Relaxed structures from a DFT study of interstitial W in GeSe2 (I-42d)

They can include metastable forms and reference structures, such as a clean host or a free molecule. Learned potentials proposed many of the starting structures, and made any amorphous part.

A periodic cell (Ge16Se32W, charge -1, net moment 1 μB), relaxed in DD-RSH-CAM:
49
Lattice="-11.5864 0 0 0 -11.5864 0 -5.7932 -5.7932 9.6418" pbc="T T T"
Ge -5.525 -11.561 0.078
W -2.191 -2.386 0.402
Se -10.544 -10.596 1.05
Se -1.418 -7.331 1.023
Se -4.203 -9.925 1.177
Se -7.004 -6.991 1.238
Se -10.169 -4.577 1.316
Se -4.01 -4.215 1.336
Se -6.968 -1.429 1.26
Se -2.494 -12.507 2.132
Ge -11.995 -3.162 2.051
Ge -11.559 -8.816 2.193
Ge -5.669 -8.557 2.405
Ge -5.659 -2.89 2.538
Se -10.37 -13.206 3.239
Se -9.99 -7.367 3.232
Se -7.11 -10.095 3.471
Se -7.264 -4.297 3.539
Se -4.229 -7.17 3.677
Se -12.871 -9.98 3.763
Se -12.97 -4.459 3.878
Se -4.506 -13.178 4.125
Ge -8.637 -8.7 4.61
Ge -8.888 -2.844 4.574
Ge -14.367 -8.581 4.897
Ge -14.357 -14.592 5.019
Se -7.41 -12.992 5.829
Se -7.244 -7.233 5.801
Se -10.176 -4.433 5.793
Se -10.093 -10.03 5.905
Se -4.171 -10.141 6.015
Se -12.926 -13.038 6.102
Se -12.951 -7.221 6.167
Se -4.211 -4.364 6.298
Ge -8.632 -5.735 7.007
Ge -8.641 -11.417 7.111
Ge -14.348 -11.57 7.263
Ge -14.396 -5.853 7.448
Se -7.096 -16.063 8.18
Se -15.939 -13.021 8.244
Se -7.042 -10.017 8.342
Se -10 -12.829 8.411
Se -12.977 -10.067 8.503
Se -15.789 -7.343 8.545
Se -9.839 -7.27 8.462
Se -12.857 -16.003 8.561
Ge -6.268 -6.364 9.438
Ge -17.292 -11.652 9.592
Ge -11.368 -11.375 9.64

A periodic cell (Ge16Se32W, charge -1, net moment 1 μB), relaxed in r2SCAN+rVV10 with forces of up to 0.21 eV/Å left:
49
Lattice="-11.5864 0 0 0 -11.5864 0 -5.7932 -5.7932 9.6418" pbc="T T T"
Ge -5.517 -11.57 0.041
Ge -5.574 -5.565 0.013
W -2.198 -2.381 0.423
Se -10.525 -10.593 1.045
Se -1.447 -7.328 1.034
Se -4.192 -9.897 1.143
Se -7.035 -6.998 1.225
Se -10.161 -4.564 1.325
Se -6.979 -1.432 1.256
Se -3.919 -4.208 1.358
Se -2.531 -12.477 2.12
Ge -11.974 -3.145 2.062
Ge -11.561 -8.813 2.198
Ge -5.676 -8.552 2.404
Ge -5.66 -2.905 2.528
Se -10.339 -13.16 3.241
Se -9.989 -7.355 3.242
Se -7.116 -10.128 3.447
Se -7.252 -4.322 3.555
Se -4.236 -7.146 3.689
Se -12.866 -9.995 3.777
Se -12.975 -4.451 3.883
Se -4.515 -13.145 4.117
Ge -8.638 -8.727 4.605
Ge -8.881 -2.84 4.586
Ge -14.373 -8.579 4.9
Ge -14.362 -14.579 5.043
Se -7.209 -7.242 5.759
Se -10.194 -4.446 5.782
Se -7.386 -13 5.856
Se -10.116 -10.052 5.898
Se -4.2 -10.145 6.013
Se -12.905 -13.027 6.11
Se -12.931 -7.217 6.163
Se -4.242 -4.368 6.29
Ge -8.642 -5.778 6.982
Ge -8.638 -11.413 7.13
Ge -14.352 -11.559 7.276
Ge -14.396 -5.849 7.444
Se -7.124 -16.074 8.181
Se -15.942 -13.034 8.253
Se -10.023 -12.845 8.404
Se -7.022 -9.952 8.354
Se -9.817 -7.382 8.446
Se -12.989 -10.038 8.511
Se -15.781 -7.376 8.535
Se -12.881 -15.973 8.568
Ge -6.256 -6.376 9.426
Ge -17.304 -11.647 9.599

A periodic cell (Ge16Se32W, charge -1, net moment 1 μB), relaxed in r2SCAN+rVV10:
49
Lattice="-11.5864 0 0 0 -11.5864 0 -5.7932 -5.7932 9.6418" pbc="T T T"
Ge -11.531 -11.483 0.06
Ge -5.232 -0.46 0.212
Se -7.223 -7.148 1.049
Se -4.219 -10.022 1.128
Se -1.551 -7.138 1.204
Se -10.317 -4.223 1.193
Se -4.178 -3.998 1.204
Se -10.126 -10.085 1.345
Se -1.607 -1.243 1.311
Se -7.107 -1.335 1.487
Ge -5.758 -8.627 2.203
Ge -11.603 -8.537 2.381
Ge -11.743 -2.878 2.51
Ge -5.789 -2.83 2.665
Se -7.244 -10.051 3.367
Se -4.4 -7.141 3.469
Se -13.047 -9.985 3.601
Se -10.156 -7.111 3.587
Se -10.168 -13.185 3.757
Se -13.08 -4.355 3.765
Se -7.117 -4.39 3.848
Se -4.307 -13.011 3.897
Ge -8.571 -8.563 4.624
Ge -3.012 -8.575 4.725
Ge -14.424 -14.455 5.046
Ge -8.734 -3.079 5.023
Se -10.041 -10.279 5.536
Se -7.105 -7.173 5.762
Se -4.425 -10.038 5.939
Se -13.193 -7.07 5.851
Se -7.286 -13.017 6.031
Se -13.039 -12.941 6.22
Se -9.985 -4.557 6.378
Se -4.232 -4.21 6.398
Ge -8.716 -11.449 7.112
Ge -14.624 -11.483 7.24
Se -10.711 -8.289 7.522
Ge -14.377 -5.783 7.456
Ge -8.437 -6.156 7.569
Se -7.023 -15.928 8.328
Se -7.401 -9.719 8.281
Se -16.245 -12.822 8.369
Se -10.14 -12.793 8.404
Se -13.225 -10.007 8.447
Se -12.583 -16.332 8.584
Se -15.852 -7.233 8.639
W -9.222 -7.992 9.222
Ge -6.04 -11.358 9.626
Ge -11.6 -11.335 9.63

A periodic cell (Ge16Se32W, charge -3, net moment 1 μB), relaxed in r2SCAN+rVV10:
49
Lattice="-11.5864 0 0 0 -11.5864 0 -5.7932 -5.7932 9.6418" pbc="T T T"
Se -1.278 -1.479 0.94
Se -4.368 -4.517 0.95
Se -10.068 -9.941 1.081
Se -1.214 -6.854 1.164
Se -7.218 -1.588 1.166
Se -4.566 -10.159 1.263
Se -7.422 -7.202 1.259
Se -9.884 -4.341 1.397
Ge -11.458 -8.466 2.335
Ge -5.651 -2.975 2.297
Ge -6.004 -8.712 2.411
Ge -11.51 -2.87 2.387
Se -12.985 -10 3.323
Se -4.146 -13.176 3.388
Se -4.35 -7.261 3.366
Se -7.35 -10.301 3.527
Se -7.08 -4.356 3.58
Se -10.031 -13.068 3.651
Se -12.88 -4.244 3.692
Se -10.036 -7.325 3.845
Ge -2.87 -8.657 4.591
Ge -8.544 -14.507 4.865
Ge -8.727 -8.999 4.976
Ge -14.6 -3.072 5.041
Se -13.048 -12.833 5.666
Se -7.073 -7.425 5.705
Se -4.299 -10.107 5.754
Se -13.091 -7.136 5.788
Se -7.271 -13.008 6.086
Se -9.748 -4.596 6.051
Se -10.163 -10.325 6.205
Se -5.034 -5.179 6.671
Ge -14.413 -11.519 6.993
Ge -14.558 -6.099 7.368
Ge -8.732 -11.773 7.69
Ge -8.351 -5.632 7.771
W -6.201 -7.212 8.028
Se -10.609 -13.376 8.224
Se -6.809 -9.706 8.176
Se -13.108 -16.006 8.293
Se -15.933 -12.845 8.26
Se -13.06 -10.169 8.388
Se -10.142 -7.122 8.435
Se -15.519 -7.749 8.762
Se -7.793 -15.288 9.093
Ge -5.949 -16.687 9.365
Ge -11.702 -11.783 9.509
Ge -17.121 -11.212 9.549
Ge -11.695 -5.816 9.607
